Simulation summary

Ag₈RhGe₈Si₇P₂₄ (Cm) by DFT-r2SCAN -> magnetic moment 0.0 μB per atom
FeCuSn (P4/nmm) by DFT-r2SCAN -> magnetic moment 0.0 μB per atom
Cu₃AsS₄ (I-42m) by r2SCAN+rVV10 -> theoretical band gap 0.0 eV; vs experiment: band gap 1.2 eV
ErPd3Zn2 (P63/mmc) by DFT-r2SCAN -> density 10.30 g/cm³, energy above competing phases 5 meV/atom, states at Fermi level 0.46 per eV per atom